DFT results

* CoC2N2S2 (C2/m), neutral C-on-Co antisite, 28-atom cell: rev-vdW-DF2 (remark: doubtful) net spin magnetic moment per cell 3 μB, largest atomic spin magnetic moment 0.877 μB
* Ge3Si (Imm2), neutral Si-on-Ge antisite (next to 2 Ge and 2 Si), 32-atom cell: PBEsol average outward breathing displacement of the defect's nearest neighbours -0.035 angstrom, largest atomic shift in the host crystal 0.043 angstrom
* LiCu2F5 (No. 63), (001) surface, 4.9 Å thick film: revPBE (remark: doubtful) vacuum work function 6.45 eV
* SrBiS2F (P4/nmm): r²SCAN+D3(BJ) unit cell dimension a 4.028 angstrom, lattice parameter c 13.91 angstrom, crystal density 5.586 g/cm^3, average nearest-neighbor distance ⟨dNN⟩ 2.555 angstrom, mean interlayer d-spacing 13.91 angstrom; vs lab value: a = 4.08, c = 13.754 Å (tetragonal layered, single crystal, 293 K, single-crystal XRD)
* Cd2Zn2SeTe3 (No. 25), Te_Se×, 32-atom cell, chemical potentials of the pure elements: PBE ΔEf 0.38 eV
* Heusler TiFe2Sn (No. 225), (110) surface, 6.3 Å thick film: PBEsol D(E) averaged from about 0.2 eV below to about 0.2 eV above EF 1.046 states/eV per atom, spin polarization near EF -56.70 %, largest atomic spin magnetic moment 1.581 μB
* Ba2AlSb (No. 38), V_Ba× (next to 4 Al, 8 Ba and 3 Sb), 32-atom supercell: PBE (remark: doubtful: the average over energy may be far from the value at the Fermi level itself, and can even change the other way) D(E) averaged from about 0.4 eV below to about 0.4 eV above EF 0.699 states/eV per atom
* CsRb3Au4 (P4/mmm): LDA E_f -0.13 eV/atom
* tungsten mononitride (No. 186): rev-vdW-DF2 D(E) averaged from about 0.4 eV below to about 0.4 eV above EF 0.654 states/eV per atom
* Zn5S2Se2Te (No. 160): Stillinger-Weber (force field) min. optical phonon freq. at Γ (imag. as negative) 42.89 1/cm
* iridium, (111) film, about 11 Å thick, with ruthenium in place of the outermost iridium: vdW-DF D(E) averaged from about 0.2 eV below to about 0.2 eV above EF 1.237 states/eV per atom
* InGaAl2P4 (Cm), (010) surface, 9.8 Å film: LAK IP 5.90 eV
* Cd2ZnS2Se (No. 119), (100) surface, 8.1 Å thick film: HSE06@PBE EA 3.96 eV
* SnSTe (P3m1), sheet, 1 layer: r²SCAN+D3(BJ) cleaving energy 0.32 J/m2
* Ti4Si3Ge (No. 69), V_Ti× (site 2 of 2), 32-atom supercell: AM05 D(E) averaged from about 0.4 eV below to about 0.4 eV above EF 0.696 states/eV per atom
* InGaO3 (R32), F substituting for O (next to 2 Ga), 1 in 24: PBEsol+D3(BJ) (remark: doubtful: it includes the strain energy of another functional's geometry) energy of substitution 0.00 eV